Calculated properties

| Compound | Space group | System | Method | Remark | Result | measured |
|---|---|---|---|---|---|---|
| Hf2Ag | Cmcm | - | PET-OMat-S (machine-learned potential) | - | atomic volume 20.4 Å³ per atom | - |
| NiIr | P4/mmm | - | DFT (LDA) | - | density of states within about 0.4 eV of the Fermi energy 1.428 states/eV per atom | - |
| TaNb2AsO10 | Amm2 | - | DFT (r2SCAN) | doubtful | hole effective mass (harmonic mean over directions) 1.972 mₑ | - |
| Fe7Ni | P-6m2 | -1% uniaxial strain along [0001] | EAM (force field) | - | atomic volume 11.7 Å³ per atom | - |
| TiSi3O8 | R3m | - | DFT (r2SCAN) | doubtful: it includes the strain energy of another functional's geometry | heat of formation -3.06 eV atom⁻¹ | - |
| corundum-type gallium oxide | - | uniaxial strain ∥ [1$\bar{1}$00]: +1.5% | MACE-MPA-0 (machine-learned potential) | - | atomic volume 10.0 Å³ per atom | unstrained Ga2O3 (C2/m): volume 10.44 Å³/atom (273 K, diffraction) |
| orthorhombic cadmium metastannate | - | - | HSE06@PBE | - | calculated E$_{gap}$ 2.49 eV | band gap 3.0 eV (powder) |
| PbSnHf$_2$O$_6$ | P4/mmm, no. 123 | at 3 GPa | PET-OMAD-S (machine-learned potential) | - | atomic volume 13.6 Å³ per atom | - |
| magnesium scandium selenide spinel | - | - | DFT (PBE) | - | density ρ 4.040 g/cm³; mean nearest-neighbour (NN) spacing 2.622 angstrom; cell parameter a 11.22 angstrom; average distance from the Sc site to its 6 nearest neighbors 2.721 angstrom | a = 11.118 Å (spinel) |
| marcasite iron ditelluride | - | - | DFT (LDA) | - | density of states within about 0.2 eV of the Fermi energy 0.169 states/eV per atom | - |
| MgIr$_2$Sn | Fm$\bar{3}$m, no. 225 | - | SevenNet-l3i5 (machine-learned potential) | - | atomic volume 16.1 Å³ per atom | - |
| SiGe | P3m1 | +3.6% uniaxial strain along [11-20] | DFT (LDA) | - | atomic volume 21.0 Å³ per atom | - |